First-principles data

According to MACE-MPA-0 (machine-learned potential), In$_{2}$BAl$_{2}$P$_{5}$ (I-4m2, no. 119) has a bulk elastic modulus of 84 GPa.

According to DFT (PBEsol), ScInAl$_{2}$N$_{4}$ (P4/mmm, no. 123) has a bulk elastic modulus of 219 GPa.

At the PET-OMat-S+D3(BJ) (machine-learned potential) level, C6N4 (P-43m) shows a bulk elastic modulus of 291 GPa.

At the PET-MAD-S 1.6 (machine-learned potential) level, Rh4CuZnGa2 (I4mm) shows a bulk elastic modulus of 187 GPa.

According to MACE-MPA-0 (machine-learned potential), Fe5Hg (Cmmm) has a bulk elastic modulus of 161 GPa.

At the PET-OMAD-S (machine-learned potential) level, Cd$_{6}$S$_{5}$Se (R3m, no. 160) shows a bulk elastic modulus of 59 GPa.

At the DFT (PBEsol) level, Ti$_{2}$PtNiSi$_{2}$ (R3m, no. 160) shows a bulk elastic modulus of 174 GPa.

At the rev-vdW-DF2 level, cadmium telluride (CdTe) (Pnma, no. 62) shows a bulk elastic modulus of 19 GPa. Experiment gives CdTe (zincblende, F-43m) a bulk modulus of 42.5 GPa (ultrasonic).

According to DFT (PBEsol), W2IrPtNi2 (P4mm) (on the lattice of W2CoPtNi2) has a bulk elastic modulus of 368 GPa.

At the DFT (PBEsol) level, rock-salt indium nitride (Fm-3m, no. 225) shows a bulk elastic modulus of 179 GPa. In experiments on it, the bulk modulus is 170 GPa.

At the r2SCAN meta-GGA level, YLuSb (P4/nmm, no. 129) (constrained to the YScSb lattice) shows a bulk elastic modulus of 88 GPa.

According to MACE-MPA-0 (machine-learned potential), Hf$_{4}$N$_{2}$AsS (P-6m2, no. 187) has a bulk elastic modulus of 159 GPa.

At the DFT (PBEsol) level, PtZn8 (I4/mmm) shows a bulk elastic modulus of 115 GPa.

At the DFT-LDA level, ZrIr (P4/mmm, no. 123) shows a bulk elastic modulus of 230 GPa.

According to DFT (PBEsol), PdAu5Cu4 (Cmmm) has a bulk elastic modulus of 175 GPa.

At the PET-MAD-S 1.6 (machine-learned potential) level, MgSnH6 (P312) shows a bulk elastic modulus of 32 GPa.

At the SG4 level, KTaSe2 (P63/mmc) shows a bulk elastic modulus of 67 GPa.

At the DFT (PBEsol) level, NaTaO2 (P63/mmc) shows a bulk elastic modulus of 167 GPa.

At the DFT (PBEsol) level, Pb$_{3}$ZnTe$_{4}$ (R-3m, no. 166) shows a bulk elastic modulus of 48 GPa.

At the vdW-DF2 level, Sr$_{3}$CaO (Pm-3m, no. 221) shows a bulk elastic modulus of 28 GPa.

At the DFT (PBEsol) level, Cu7Fe (Fm-3m) (remark: not the ground state) shows a bulk elastic modulus of 163 GPa.

According to MACE-MPA-0 (machine-learned potential), BaPbTa2O6 (P4/mmm) has a bulk elastic modulus of 171 GPa.

At the r2SCAN meta-GGA level, CaTlO$_{3}$ (Pm-3m, no. 221) shows a bulk elastic modulus of 122 GPa.

At the PET-OMat-S (machine-learned potential) level, Cs$_{2}$CdAsH (P2$_{1}$/m, no. 11) shows a bulk elastic modulus of 13 GPa.

According to PET-OMat-S (machine-learned potential), VPd (P4/mmm, no. 123) has a bulk elastic modulus of 183 GPa.

At the PET-OMat-S (machine-learned potential) level, Ca$_{2}$PtNi$_{3}$P$_{4}$ (P-4m2, no. 115) shows a bulk elastic modulus of 123 GPa.

At the PET-OMat-S (machine-learned potential) level, Ba$_{6}$MgAg (I4/mmm, no. 139) shows a bulk elastic modulus of 10 GPa.

According to BEEF-vdW, ZrMnRhGe (F-43m, no. 216) (constrained to the TiMnRhGe lattice) has a bulk elastic modulus of 286 GPa.

According to MEAM (force field), Pt$_{8}$Al (I4/mmm, no. 139) has a bulk elastic modulus of 283 GPa.

At the MACE-MPA-0 (machine-learned potential) level, HfCo$_{4}$Zn$_{2}$Ge (P4/mmm, no. 123) (constrained to the HfRu$_{4}$Zn$_{2}$Ge lattice) shows a bulk elastic modulus of 75 GPa.

At the HSE06 hybrid DFT level, Ir5InAl4 (P4/mmm) shows a bulk elastic modulus of 237 GPa.

At the PET-OMAD-S (machine-learned potential) level, BaSrZn$_{2}$Si$_{2}$ (P-6m2, no. 187) shows a bulk elastic modulus of 49 GPa.